Pd-Cu-In compound PdCu<sub>2</sub>In<sub>2</sub> [R-3m, no. 166]; HSE06; bulk modulus B<sub>0</sub>: 106 GPa
Fe-Mn-Pt-Ni compound FeMnPt<sub>4</sub>Ni<sub>4</sub> [P4mm, no. 99]; PET-OMat-S (machine-learned potential) (remark: not the ground state); bulk modulus B<sub>0</sub>: 235 GPa
Os4Rh5 [I4/mmm]; PBEsol; bulk modulus B<sub>0</sub>: 346 GPa
SnSe [P-6m2]; PBEsol; bulk modulus B<sub>0</sub>: 48 GPa; vs measured: SnSe (GeS-type orthorhombic (Phase I), Pnma): bulk modulus 39.8 GPa (powder, 300 K, EOS fit to synchrotron XRD P-V data)
La-Ni compound La<sub>2</sub>Ni<sub>17</sub> [R-3m, no. 166]; PET-OMat-S (machine-learned potential); bulk modulus B<sub>0</sub>: 147 GPa
GaB2NP2 [P3m1], on the lattice of GaB2NAs2; HSE06; bulk modulus B<sub>0</sub>: 109 GPa
CaSiOSe<sub>2</sub> [P2<sub>1</sub>2<sub>1</sub>2<sub>1</sub>, no. 19]; r2SCAN; bulk modulus B<sub>0</sub>: 31 GPa
Fe-Co-Al compound Fe<sub>4</sub>CoAl<sub>5</sub> [P4/mmm, no. 123]; EAM (force field); bulk modulus B<sub>0</sub>: 89 GPa
BaIn<sub>2</sub>O<sub>4</sub> (barium indium oxide) [R-3m, no. 166], on the lattice of BaBi2O4; HSE06+D3; bulk modulus B<sub>0</sub>: 28 GPa
Pt-Sn compound Pt<sub>5</sub>Sn<sub>2</sub> [P4/mmm, no. 123]; PET-OMat-S (machine-learned potential); bulk modulus B<sub>0</sub>: 170 GPa
TiInBr<sub>6</sub> (titanium indium bromide) [R-3, no. 148]; HSE06; bulk modulus B<sub>0</sub>: 18 GPa
Zn3SSeTe [Imm2]; BLYP+D3(BJ); bulk modulus B<sub>0</sub>: 57 GPa
Sr-Pd-Sn compound SrPdSn<sub>3</sub> [I4mm, no. 107]; r2SCAN; bulk modulus B<sub>0</sub>: 64 GPa
gamma''-iron mononitride; SevenNet-0 (machine-learned potential); bulk modulus B<sub>0</sub>: 248 GPa; vs measured: FeN (P63/mmc): bulk modulus 185 GPa (single crystal, single-crystal synchrotron XRD in a diamond anvil cell)
MgInF<sub>5</sub> (magnesium indium fluoride) [Immm, no. 71]; PBEsol; bulk modulus B<sub>0</sub>: 80 GPa
MgCdHg<sub>2</sub>Se<sub>4</sub> (magnesium cadmium mercury selenide) [Pmm2, no. 25]; PBEsol; bulk modulus B<sub>0</sub>: 50 GPa